{"formula": "PdZr5Mo12O48", "sg": "P-3", "xc": "r²SCAN+rVV10", "V/N [Å^3/atom]": 14.9}
{"formula": "monoclinic SrCa(O2)2", "sg": "C2/m, no. 12", "xc": "r²SCAN", "V/N [Å^3/atom]": 13.6}
{"formula": "tetragonal FeSn2", "sg": "I4/mcm, no. 140", "xc": "r²SCAN", "V/N [Å^3/atom]": 19.2, "experimental value": "volume 18.92 Å³/atom (295 K, diffraction)"}
{"formula": "Rb3Ti8O8N4", "sg": "P21/m", "xc": "r²SCAN", "V/N [Å^3/atom]": 12.2}
{"formula": "Mg2Pt2Ru3IrO16", "sg": "Imm2", "xc": "r²SCAN", "V/N [Å^3/atom]": 10.6}
{"formula": "triclinic Ca2Cu6Pt7AuO24", "sg": "P-1, no. 2", "xc": "r²SCAN+U", "V/N [Å^3/atom]": 10.6}
{"formula": "rhombohedral InAlAs2", "sg": "R3m, no. 160", "xc": "r²SCAN", "V/N [Å^3/atom]": 25.5}
{"formula": "hexagonal Mg2Fe3Ni9P7", "sg": "P-6, no. 174", "xc": "r²SCAN", "V/N [Å^3/atom]": 11.7}